DFT results

When WCr2 (space group Fd-3m) is calculated with DFT-PBEsol, the frequency of the lowest Γ-point optical mode (negative values denote imaginary frequencies) is 94.96 cm⁻¹.
When Al5P3NSb (space group R3m) is calculated with SOGGA, the average DOS within approximately ±0.2 eV of the Fermi level is 0.115 states/eV per atom.
When Sr3GeO (space group Imma) is calculated with DFT-PBEsol, the G_VRH is 20.13 GPa, the Young's modulus (Voigt–Reuss–Hill average) is 53.22 GPa, the ν (Hill average) is 0.322, the longitudinal acoustic velocity (polycrystalline average) is 4.051 km s⁻¹, the S-wave velocity of the polycrystalline material is 2.077 km s⁻¹ and the elastic-constant Debye temperature T_D is 236.8 K.
When LuAlTa2O8 (space group Imm2) is calculated with MS1, the enthalpy of formation is -3.1 eV per atom.
When Au6CdAg (space group Cmmm) is calculated with hybrid DFT (HSE06), the enthalpy of formation is -0.1 eV per atom.
When SrCaMgAsBi (space group Cmc21) is calculated with DFT-PBEsol, the enthalpy of formation is -0.9 eV per atom.
When Ba4ZnCd3Sn4 (space group Imm2) is calculated with r2SCAN+SOC (remark: doubtful: it includes the strain energy of another functional's geometry), the enthalpy of formation is -0.7 eV per atom.
We ran DFT-PBEsol on NiAu2 (space group I4/mmm) (remark: doubtful: the average over energy may be far from the value at the Fermi level itself, and can even change the other way) and found that its average DOS within approximately ±0.2 eV of the Fermi level is 0.903 states/eV per atom and its Fermi velocity averaged over the Fermi surface is 3.455 10⁵ m/s.
We ran RPA@r2SCAN on KLi2As (space group R3m) and found that its enthalpy of formation is -0.7 eV per atom.
We ran DFT-PBEsol on Al3BP4 (space group P-4m2) (with the lattice vectors of Ga3BP4) and found that its calculated VBM–CBM gap is 0.7 eV.
When BaMgSe2 (space group Cmcm) is calculated with hybrid DFT (HSE06), the enthalpy of formation is -1.8 eV per atom.
We ran TM on Hf2SnTe3H6 (space group Cm) and found that its enthalpy of formation is -0.2 eV per atom.
When unstrained Ba3V2O8 (R-3m) is measured, the band gap is 3.8 eV (powder, diffuse reflectance). When palmierite-type barium orthovanadate (+0.75% uniaxial strain parallel to [1-100]) is calculated with DFT (LDA), the calculated VBM–CBM gap is 3.7 eV.
When ScPt2Zn3 (space group P6/mmm) is calculated with PET-MAD-S 1.6 (machine-learned potential), the frequency of the lowest Γ-point optical mode (negative values denote imaginary frequencies) is -28.32 cm⁻¹.
We ran DFT (r2SCAN) on BaPt3 (space group R-3m) and found that its frequency of the lowest Γ-point optical mode (negative values denote imaginary frequencies) is 27.57 cm⁻¹.
We ran hybrid DFT (HSE06) on Co5Si (space group Cmmm) (remark: doubtful) and found that its average volume per atom is 11 Å3/atom.